{"formula": "A15 V3Pb", "sg": "Pm-3n", "lab value": "volume 15.04 Å³/atom (diffraction)", "xc": "BLYP", "mean atomic volume [Å3/atom]": 17}
{"formula": "CuSiAsS", "sg": "No. 160", "xc": "DFT (PBEsol)", "ΔHf [eV atom⁻¹]": -0.3}
{"formula": "LaNiAl4Ge2", "sg": "R-3m", "xc": "DFT (PBEsol)", "mean atomic volume [Å3/atom]": 19}
{"formula": "Mg2SnSiN4", "sg": "I-42m", "xc": "DFT (PBEsol)", "C13 [GPa]": 116.1, "C33 [GPa]": 235.5, "C44 [GPa]": 109.0, "Poisson's ratio νH in the Hill approximation": 0.286}
{"formula": "3R-NbSe2", "case": "-1% axial strain in the [11-20] direction", "lab value": "unstrained NbSe2 (R3m): volume 21.62 Å³/atom (diffraction)", "xc": "r²SCAN+D3(BJ)", "mean atomic volume [Å3/atom]": 22}
{"formula": "CaAuP", "sg": "No. 194", "xc": "HSE06 hybrid DFT", "remark": "doubtful: it includes the strain energy of another functional's geometry", "ΔHf [eV atom⁻¹]": -0.9}
{"formula": "α-WSnO4", "case": "+0.5% (001) biaxial strain", "xc": "PET-OMat-S (machine-learned potential)", "total energy per atom referenced to zero strain [meV per atom]": 0.374, "avg. in-plane stress (+ = tension) [GPa]": 0.834}
{"formula": "ZnSnAsSb", "sg": "No. 160", "xc": "revTPSS", "remark": "doubtful: it includes the strain energy of another functional's geometry", "ΔHf [eV atom⁻¹]": 0.0}
{"formula": "Li6BiSb", "sg": "Pmmn", "case": "2 + 2 superlattice", "xc": "HSE06 hybrid DFT", "calculated E_gap [eV]": 0.9}
{"formula": "Y2Co2In", "sg": "Immm", "xc": "DFT (PBEsol)", "remark": "without LO-TO splitting", "maximum zone-center phonon frequency (no LO-TO splitting) [cm-1]": 248}
{"formula": "Nb5Pb3", "sg": "No. 65", "xc": "r2SCAN meta-GGA", "calculated density [g/cm^3]": 11.10, "mean nearest-neighbour distance [Å]": 2.923, "lattice parameter a [Å]": 8.981, "lattice constant b [Å]": 9.566, "length of lattice vector c [Å]": 3.784, "average of the 12 shortest interatomic distances from the Pb site [Å]": 3.109}
{"formula": "CsNa4H5", "sg": "No. 12", "xc": "DFT-LDA", "remark": "doubtful: it includes the strain energy of another functional's geometry", "ΔHf [eV atom⁻¹]": -0.2}
{"formula": "Na3Sr2CaAsSb2", "sg": "No. 38", "xc": "PET-OMat-S (machine-learned potential)", "shear modulus (VRH average) [GPa]": 17.72, "aggregate Young's modulus Y (VRH) [GPa]": 44.72, "highest Γ-point phonon frequency of the simulation cell [cm-1]": 204.5, "excess enthalpy over a mechanical mixture of P-62m Na3Sr3AsSb2 and P-62m Na3Ca3AsSb2 [meV per atom]": 1.593, "Poisson's ratio νH in the Hill approximation": 0.262, "longitudinal sound velocity vl (polycrystalline) [km s⁻¹]": 3.841}
{"formula": "SrCaO2", "sg": "I41/amd", "case": "-3% uniaxial strain along [110]", "xc": "r²SCAN+D3(BJ)-ATM", "calculated E_gap [eV]": 3.9}
{"formula": "Zr2VW", "sg": "No. 166", "xc": "PBEsol+SOC", "calculated E_gap [eV]": 0.0}
{"formula": "HgZn5S3Se3", "sg": "No. 156", "xc": "PBEsol+U", "mean atomic volume [Å3/atom]": 21}